compound & symmetry & case & theory & remark & result & measured \\
\hline
BaCaZn2In2 & P-3m1 & - & r2SCAN+SOC & - & N(E) within ~0.2 eV of EF 0.382 states/eV per atom & - \\
Cd3BeSeTe3 & P3m1, No. 156 & - & DFT-r2SCAN & - & lowest zone-center optical phonon frequency (negative if imaginary) 23.89 cm^-1; mean κ_lat (T = 300 K) 3.623 W/m-K; in-plane (⊥ c) lattice thermal conductivity at 300 K 3.816 W/m-K; lattice thermal conductivity parallel to c (300 K) 3.235 W/m-K; average κL at 300 K (isotopically pure) 3.684 W/m-K & - \\
orthorhombic BaSi2 & - & (010)-plane biaxial strain: +1.6% & DFT-r2SCAN & - & lowest zone-center optical phonon frequency (negative if imaginary) 52.38 cm^-1 & - \\
RbGeP & R3m, No. 160 & - & DFT (LDA) & - & V/N 25.8 Å³ per atom & - \\
MgMnGe & P4/nmm & - & DFT-r2SCAN & - & V/N 17.6 Å³ per atom & volume = 17.14 Å³/atom (diffraction) \\
AgHg2InSe2S2 & Cm & - & PET-OMat-S (machine-learned potential) & - & V/N 28.0 Å³ per atom & - \\
ZnCd5SeS3Te2 & Cm, No. 8 & (010)-plane biaxial strain: -3%, cell clamped out of plane & HISS+SOC & - & calculated minimum direct band gap 1.821 eV; E(ε) − E(0) 20.75 meV per atom; mean in-plane stress (negative in compression) -4.245 GPa & - \\
CoGe2 & Cmce, No. 64 & - & DFT (LDA) & - & N(E) within ~0.4 eV of EF 0.471 states/eV per atom & - \\
ordered Sc0.5Al0.5N & P3m1, No. 156 & (11-20)-plane biaxial strain: +2% & HSE06+BSE & - & exciton binding energy (lowest direct state) 0.313 eV; EX (lowest bright state) 3.959 eV; refractive index at 589 nm including excitonic effects 2.546 & - \\
MoNb2S5Se & Cm, No. 8 & - & rVV10 & - & lowest zone-center optical phonon frequency (negative if imaginary) 95.62 cm^-1 & - \\
AgCd2AlTe4 & I-42m & -1.5% biaxial strain in the (001) plane & PET-OMAD-S (machine-learned potential) & without LO-TO splitting & top zone-centre optical mode 300 cm^-1 & - \\
Ca2SrSSe2 & Immm, No. 71 & - & QSGW & - & calculated electronic band gap 4.21 eV & - \\